Calculated properties

Crystal, Space group, System, Method, Remark, Result, observed
LaTaO4, I41/a, "(101) surface, 9.7 Å film", HSE06, -, electron affinity (EA) 0.92 eV, -
CaScSe2, No. 129, -, r2SCAN, -, cell parameter a 4.016 angstrom; c-axis lattice parameter 11.40 angstrom; mass density 4.390 g/cm3; mean distance to the closest neighbouring atom 2.762 angstrom; minimum interatomic distance 2.690 angstrom, -
Fe5Sn, No. 164, "(10-10)-oriented surface, 7.1 Å thick film", HSE06, -, average DOS within approximately ±0.2 eV of the Fermi level 0.372 states/eV per atom; spin polarization near EF -42.55 %; maximum spin magnetic moment on a single atom 3.058 μ_B, -
CrNi4, No. 87, "(001)-oriented surface, 3.4 Å thick film", r2SCAN, -, net spin moment 1.46 μB/atom, -
SrSO2, No. 41, -, LDA, -, transverse sound velocity vt of the polycrystalline aggregate 1.783 km s⁻¹; ΘD (elastic) 242.1 K, -
IrCo9, P-6m2, "Pd substituting for Co (site 1 of 5), 11.1% Pd", PBEsol, -, "cell parameter a 2.550 angstrom; c-axis lattice parameter 20.23 angstrom; ⟨dNN⟩ (dopant site, 12-fold coordination) 2.639 angstrom; volume change per atom 4.290 %", -
La3Cu2Sn2, No. 71, "(100)-oriented surface, 6.6 Å thick film", r2SCAN, -, mean distance to the closest neighbouring atom 2.829 angstrom; vertical distance between the film's topmost and bottommost nuclei 4.463 angstrom; minimum interatomic distance 2.433 angstrom, -
Nb3W3PtAl, No. 146, -, r2SCAN+rVV10, -, average DOS within approximately ±0.4 eV of the Fermi level 0.981 states/eV per atom, -
Ag2CdGeSe3Te, No. 8, "(010)-oriented surface, 12.6 Å thick film", PBEsol, -, calculated Eg 0.79 eV, -
LaYAl2O6, No. 44, -, MACE-MPA-0 (machine-learned potential), -, bulk modulus K 187 GPa, -
ordered ZrTe0.5Se1.5, No. 8, -, r2SCAN, -, E_form -1.25 eV atom⁻¹, -
Ti2RhN, No. 166, "(11-20)-oriented surface, 5.8 Å thick film", MACE-MPA-0 (machine-learned potential), -, surface formation energy 2.18 J m⁻², -
Co4PtNi, No. 25, "(110)-oriented surface, 4.1 Å thick film", PBEsol, -, net spin moment 1.39 μB/atom, -
LaYGa2Al2, No. 164, -, r2SCAN+D3(BJ), -, average DOS within approximately ±0.4 eV of the Fermi level 0.501 states/eV per atom, -
Ga4N2PAs, No. 8, -, r2SCAN+D4, doubtful: it includes the strain energy of another functional's geometry, E_form -0.25 eV atom⁻¹, -
La5In2As, No. 140, "antimony incorporated on the arsenic sublattice (Sb_As), 1 out of 4", PBEsol, -, average DOS within approximately ±0.4 eV of the Fermi level 0.998 states/eV per atom, -
Ca4Ir, Pm-3m, "neutral Ir vacancy, 40-atom cell", r2SCAN+SOC, -, average DOS within approximately ±0.4 eV of the Fermi level 0.667 states/eV per atom, -
MgAg2GeSe4, No. 82, -, r2SCAN, -, ΘD (elastic) 189.5 K, -
2H-niobium disulphide, -, "cerium incorporated on the niobium sublattice (Ce_Nb), doped with 5.56% cerium", mTASK, "doubtful: the cells may differ in a second way, such as a distortion that only some of them made, so their differences needn't come from the stated change", average DOS within approximately ±0.4 eV of the Fermi level 0.530 states/eV per atom, -
Sc3O, No. 167, "(10-10)-oriented surface, 8.1 Å thick film", HSE06, doubtful: it includes the strain energy of another functional's geometry, surface formation energy 1.19 J m⁻², -
Nb3Ru, Pm-3n, -, HISS, -, average DOS within approximately ±0.4 eV of the Fermi level 0.485 states/eV per atom, -
epsilon-InSe, P-6m2, "Cr substituting for Se (site 1 of 2), 1 in 16", HSE06, "doubtful: the moment doesn't fit the electron count, so bands are partly filled on this k-mesh", calculated largest spacing between adjacent energy levels near the Fermi level 0.405 eV; calculated occupied-unoccupied gap 0.000 eV; cell spin magnetic moment 4.5 μ_B; maximum spin magnetic moment on a single atom 4.097 μ_B, "undoped InSe (P-6m2): band gap 1.31 eV (4 K, near-band-edge photoluminescence peak)"
SrCaCo4N4, I422, -, PBEsol, doubtful: the cell and its end members may not have kept one structure, mixing enthalpy with respect to I4/mcm SrCo2N2 and I4/mcm CaCo2N2 5.260 meV/atom, -
Pt4Pd3Al, No. 12, "thallium incorporated on the aluminum sublattice (Tl_Al), 1 out of 4", r2SCAN, -, "cell parameter a 5.565 angstrom; b 5.564 angstrom; c-axis lattice parameter 8.280 angstrom; ⟨dNN⟩ (dopant site, 12-fold coordination) 2.815 angstrom; volume change per atom 1.786 %", -